Calculated properties

orthorhombic Zn$_{5}$Ni$_{5}$CaSr (Cmm2), -3% uniaxial strain parallel to [100] by LDA → density of states within about 0.4 eV of the Fermi level 0.516 states/eV per atom, energy relative to the unstrained cell 5.656 meV/atom, uniaxial stress, positive in tension -4.277 GPa
tetragonal In$_{2}$Au$_{4}$Rb (I4/mcm), -0.8% uniaxial strain parallel to [001] by r2SCAN → volume 23.9 Å³ per atom [expt.: unstrained In2Au4Rb (I4/mcm): volume = 23.06 Å³/atom (293 K, diffraction)]
hexagonal BiTeI (P6$_{3}$mc) by PBE+D3(BJ) → calculated band gap 1.16 eV [expt.: BiTeI (P3m1): optical gap = 0.46 eV (E parallel to c, possibly direct transition)]
cubic WO (Pm-3m) by r2SCAN → density 14.27 g/cm³, mean distance to the nearest neighbour 2.058 Å, lattice constant a 4.116 Å, mean distance from the W site to its 4 nearest neighbours 2.058 Å
trigonal CuAgCo (P3m1) by MACE-MPA-0 (machine-learned potential) (remark: not the ground state) → lowest optical phonon at the zone centre (negative if imaginary) 68.23 cm⁻¹
rhombohedral ordered AlP$_{0.25}$As$_{0.5}$Sb$_{0.25}$ (R3m), +1% axial strain along [0001] at fixed cross-section by MACE-MPA-0 (machine-learned potential) → energy relative to the unstrained cell 0.988 meV/atom, uniaxial stress, positive in tension 1.305 GPa
wurtzite CdTe (P63mc), +0.8% biaxial strain in the (0001) plane by r2SCAN+rVV10 → volume 35.1 Å³ per atom [expt.: unstrained CdTe (F-43m): volume = 34.01 Å³/atom (diffraction)]
tetragonal RuTiPb$_{2}$O$_{6}$ (I4/m), -0.8% uniaxial strain parallel to [001] by r2SCAN → mean transverse strain 0.274 %
Re4Se5S3 (Cm) by vdW-DF-cx → density of states within about 0.4 eV of the Fermi level 0.486 states/eV per atom
orthorhombic ordered Ba$_{0.5}$Sr$_{0.5}$TiO$_{3}$ (Amm2) by LDA (remark: without LO-TO splitting) → top optical phonon 743 cm⁻¹
rutile SnO$_{2}$ by r2SCAN → density 6.902 g/cm³, mean distance to the nearest neighbour 2.059 Å, lattice constant a 4.760 Å, lattice constant c 3.201 Å, mean distance from the Sn site to its 6 nearest neighbours 2.064 Å [expt.: density = 6.95 g/cm³ (cassiterite, single crystal), a = 4.747, c = 3.191 Å (tetragonal)]
orthorhombic Ni$_{5}$PtFeMn (Immm), +1% uniaxial strain parallel to [001] by r2SCAN → density of states within about 0.2 eV of the Fermi level 0.458 states/eV per atom, spin polarisation near the Fermi level -36.03 %, largest spin moment on one atom 3.583 μB
monoclinic Pd$_{3}$Co$_{5}$ (C2/m) by PBEsol → volume 12.2 Å³ per atom
rhombohedral LiSbTi$_{2}$S$_{6}$ (R3), +0.75% uniaxial strain parallel to [0001] by PBE0 → calculated band gap 1.75 eV
monoclinic AlYSc$_{4}$N$_{6}$ (C2) by PBEsol → calculated band gap 0.20 eV
tetragonal VFeMn$_{2}$O$_{6}$ (P4/mmm) by MACE-MPA-0 (machine-learned potential) → volume 11.4 Å³ per atom
monoclinic Sn$_{2}$Hg$_{3}$Pt$_{3}$ (Pm) by PBEsol → mean distance from the Hg site to its first shell of neighbours 3.090 Å
LiBF4 (P-43m) by PET-MAD-S 1.6 (machine-learned potential) → longitudinal speed of sound in a polycrystal 5.250 km/s, transverse speed of sound in a polycrystal 2.862 km/s, elastic Debye temperature 444.4 K
InB5N5P (P3m1) by PBE+D3(BJ) → calculated band gap 0.00 eV
SnSi2Ge3 (Imm2), +1.2% biaxial strain in the (001) plane by SevenNet-0 (machine-learned potential) → volume 24.3 Å³ per atom
orthorhombic ordered Ta$_{0.5}$Nb$_{0.5}$P (Imm2) by PW91 → energy of formation -1.00 eV per atom
tetragonal ordered Cd$_{0.2}$Mg$_{0.8}$O (I-4m2), biaxial ε$_{∥}$ = +1.6%, (001) plane by r2SCAN → volume 12.7 Å³ per atom
Fe7Co (P2/m), +1.6% biaxial strain in the (100) plane, other dimensions held by PBE → density of states within about 0.2 eV of the Fermi level 0.744 states/eV per atom, spin polarisation near the Fermi level 19.14 %, largest spin moment on one atom 2.506 μB, energy relative to the unstrained cell 6.751 meV/atom, mean in-plane stress, positive in tension 6.269 GPa
rhombohedral Ti$_{3}$NiCu$_{2}$S$_{8}$ (R-3m), (0001) plane strained biaxially by +1.6%, remaining dimensions unchanged by PBE → mean distance to the nearest neighbour 2.339 Å, shortest distance from Ti to its first shell of neighbours 2.452 Å, longest distance from Ti to its first shell of neighbours 2.474 Å
trigonal Al$_{3}$GaIn$_{2}$N$_{6}$ (P3m1), at 5 GPa by PBE → mean electron mass 0.18 electron masses
tetragonal SnTiBa$_{2}$O$_{6}$ (P4/mmm) by r2SCAN+rVV10 → calculated band gap 2.27 eV
rhombohedral CuNiMn$_{2}$Sb$_{2}$ (R3m) by PBE → density 7.277 g/cm³, mean distance to the nearest neighbour 2.570 Å, lattice constant a 4.248 Å, lattice constant c 20.83 Å, mean distance from the Ni site to its 8 nearest neighbours 2.576 Å
hexagonal InBNAs (P-6m2) by PBE0@PBE → calculated smallest direct gap 1.689 eV
GeAsSe, 2D form, +2% in-plane uniaxial strain perpendicular to the shortest lattice vector, other dimensions fixed by PBEsol → ionization potential 5.69 eV
cubic ordered Mg$_{0.5}$Cd$_{0.5}$Al$_{2}$O$_{4}$ (F-43m) by MACE-MPA-0 (machine-learned potential) → bulk modulus 175 GPa
cubic SnAuLu (F-43m) by r2SCAN → shear modulus (Hill average) 48.43 GPa, Young's modulus (Hill average) 124.3 GPa, elastic constant C11 148.1 GPa, elastic constant C12 69.07 GPa, elastic constant C44 55.51 GPa, Poisson's ratio (Hill average) 0.283
α-GeTe (R3m), +2.25% biaxial strain in the (0001) plane, other dimensions held by PBEsol → calculated band gap 0.65 eV [expt.: unstrained GeTe (distorted rock salt, R3m): band gap = 0.6 eV]